First-principles data

Compound, Space group, System, experiment, Theory, Result
Sn2SSe3, P-1, -, -, HSE06+D3, unit-cell parameter a 6.794 Å; lattice parameter b 7.541 Å; length of lattice vector c 7.543 Å; mass per unit volume 5.309 g/cm3; mean NN distance 2.633 Å; average spacing between neighboring layers 6.430 Å
BaAgBiSe3, P21/m, "Sb substituting for Bi, 1 in 4", -, r²SCAN, unit-cell parameter a 8.789 Å; lattice parameter b 4.314 Å; length of lattice vector c 9.524 Å; average nearest-neighbor distance at the 6-coordinate dopant site 2.920 Å; relative change in volume per atom -0.750 %
CoPtNi₃Al₃ intermetallic, Pm, -, -, r²SCAN, unit-cell parameter a 6.266 Å; lattice parameter b 2.774 Å; length of lattice vector c 6.272 Å
Ga₂MnS₂Se₂, C2, -, -, r²SCAN, unit-cell parameter a 7.830 Å; lattice parameter b 10.54 Å; length of lattice vector c 5.526 Å
hafnium cobalt nickel silicide (HfCo₂NiSi₅), P3m1, "Ge_Si center (site 5 of 5), 1 in 20", -, r²SCAN, unit-cell parameter a 3.865 Å; length of lattice vector c 9.677 Å; average nearest-neighbor distance at the 4-coordinate dopant site 2.374 Å; relative change in volume per atom 0.574 %
strontium ruthenium platinum germanide (Sr₂RuPt₃Ge₄), P-4m2, "Ni_Pt center (4-fold site), 1 in 9", -, r²SCAN, unit-cell parameter a 4.288 Å; length of lattice vector c 10.42 Å; average nearest-neighbor distance at the 4-coordinate dopant site 2.424 Å; relative change in volume per atom -0.724 %
lutetium copper lead selenide (LuCuPbSe₃), Cmcm, "Hf_Lu center, 1 in 6", -, r²SCAN, unit-cell parameter a 3.989 Å; lattice parameter b 13.55 Å; length of lattice vector c 10.35 Å; average nearest-neighbor distance at the 6-coordinate dopant site 2.719 Å; relative change in volume per atom -0.954 %
B2 InY, -, -, a = 3.81 Å (diffraction), r²SCAN, unit-cell parameter a 3.754 Å
Ba₂Au₄AgGa₃ intermetallic, P-4m2, -, -, r²SCAN, unit-cell parameter a 4.711 Å; length of lattice vector c 10.50 Å
Ru3Ga2Al, Cmmm, -, -, r²SCAN, unit-cell parameter a 4.226 Å; lattice parameter b 12.69 Å; length of lattice vector c 2.998 Å; mass per unit volume 9.701 g/cm3; mean NN distance 2.581 Å; closest atom–atom distance 2.572 Å
CaRuO4, I41/amd, -, -, r²SCAN, unit-cell parameter a 7.363 Å; length of lattice vector c 6.513 Å
manganese platinum germanide (MnPt₇Ge₂), I4/mmm, -, -, r²SCAN, unit-cell parameter a 3.980 Å; length of lattice vector c 20.17 Å; mass per unit volume 16.28 g/cm3; mean NN distance 2.567 Å; closest atom–atom distance 2.505 Å
AsIn₃P₂, P6₃mc, -, -, r²SCAN, unit-cell parameter a 4.214 Å; length of lattice vector c 20.78 Å
AlCHf₃N, P-3m1, "Si_C center, 1 in 8", -, r²SCAN, unit-cell parameter a 3.265 Å; length of lattice vector c 19.54 Å; average nearest-neighbor distance at the 6-coordinate dopant site 2.435 Å; relative change in volume per atom 1.919 %
Ag3Al, -, "(11-20) film, about 9 Å thick", -, GGA-PBEsol, unit-cell parameter a 5.005 Å; lattice parameter b 9.033 Å; mean NN distance 2.695 Å; z_max − z_min of the atomic positions 7.173 Å
ScRh₄ intermetallic, C2/m, "La_Sc center, 1 in 6", -, r²SCAN, unit-cell parameter a 8.719 Å; lattice parameter b 3.947 Å; length of lattice vector c 6.172 Å; average nearest-neighbor distance at the 12-coordinate dopant site 2.866 Å; relative change in volume per atom 2.304 %